Q: What does r2SCAN give for W3Nb3Al2C4 [P3m1]?
A: The ρ is 9.984 g/cm^3, the mean NN distance is 2.268 Å, the a-axis lattice constant is 3.075 Å, the cell parameter along the c axis is 18.93 Å and the mean first-shell distance ⟨R⟩ for the W site is 2.152 Å.

Task: estimate the r2SCAN result for CoNiSi2 [Pmm2].
Answer: electronic density of states near the Fermi level (within about 0.2 eV) 0.240 states/eV per atom, average Fermi velocity 5.252 10⁵ m/s, spin polarization P close to the Fermi level -27.55 % and largest atomic spin magnetic moment 0.538 Bohr magnetons

Q: What does PBEsol+D3 give for CuAu-ordered AlInAs2 [P-4m2]?
A: The computed E_gap is 0.76 eV.

Task: estimate the WC result for ordered Ge0.5Si0.5O2 [Cmmm] (+0.5% [100] uniaxial strain).
Answer: computed min. direct gap 2.609 eV

Task: estimate the PBE result for SnSiGe2 [P-4m2].
Answer: V/N 25.7 A^3/atom

In experiments on unstrained FePt (P4/mmm), the net moment is 1.7 μB/atom.
Task: estimate the PW91 result for L10 iron platinum [P4/mmm] (under biaxial strain of -0.5% in the (001) plane).
Answer: net magnetic moment μ 1.56 μ_B/atom

Q: What does LDA give for MgSnO3 [R32] (+2.4% uniaxial strain along [11-20])?
A: The strain energy per atom is 4.464 meV per atom and the applied uniaxial stress (σ > 0 for tension) is 5.488 GPa.

Task: estimate the PBE result for full-Heusler AlFe2Nb [Fm-3m].
Answer: V/N 13.0 A^3/atom

Q: What does PBEsol give for ZnGaAlSe4 [I-4] (at 0.5 GPa)?
A: The computed min. direct gap is 1.910 eV.

Task: estimate the PBE+D3(BJ) result for Mo4SSe7 [P3m1] (-1.5% biaxial strain in the (0001) plane, other dimensions held).
Answer: electron effective mass 0.51 m0

Task: estimate the PBEsol result for AlGaO3 [R3c] (under biaxial strain of +1.2% in the (0001) plane).
Answer: strain energy per atom 3.901 meV per atom and direction-averaged in-plane stress σ_ip (positive for tension) 5.977 GPa

Task: estimate the PBE result for ordered Na0.5Li0.5TaO3 [R3] (under biaxial strain of -3% in the (10-10) plane).
Answer: computed min. direct gap 3.382 eV